DFT results

A neutral Mg-on-In antisite defect (site 1 of 2) in Mg3In2SnO8 (Cm) (supercell size: 28 atoms, reference: pure elements) was studied in HSE06 (remark: doubtful: it includes the strain energy of another functional's geometry), where its formation energy E_f equals 0.66 eV.
Pt2Sn3 (P63/mmc) was studied in v2-sregTM, where its electronic DOS in a window of about ±0.4 eV centered on the Fermi energy equals 0.324 states/eV per atom.
Within GAM, VFe2SnPb2 (Amm2) (remark: doubtful: it includes the strain energy of another functional's geometry) is found to have a formation energy of 0.45 eV atom⁻¹.
The (11-20) surface of CeGa2 (P6/mmm) (4.2 Å film) was studied in BLYP+SOC, where its E_vac − EF equals 3.60 eV.
Experiment gives In (I4/mmm) a volume of 25.49 Å³/atom (diffraction). Within PET-MAD-S 1.6 (machine-learned potential), hcp In (P63/mmc) is found to have a cell volume per atom of 26.1 A^3/atom.
The (101) surface of Rh2CoAl3 (P4/mmm) (11.1 Å film) was studied in r2SCAN, where its net magnetization equals 0.08 μ_B/atom.
B incorporated on the N sublattice (site 2 of 5) in Zr3Ti5N8 (F222) (substitution level 1/16) was studied in HISS, where its electronic DOS in a window of about ±0.4 eV centered on the Fermi energy equals 0.309 states/eV per atom.
the Cu3O2F2 (010) surface (P21/c) (12.0 Å thick film) was studied in r²SCAN+D3(BJ)-ATM, where its maximum spin magnetic moment on a single atom equals 0.700 Bohr magnetons.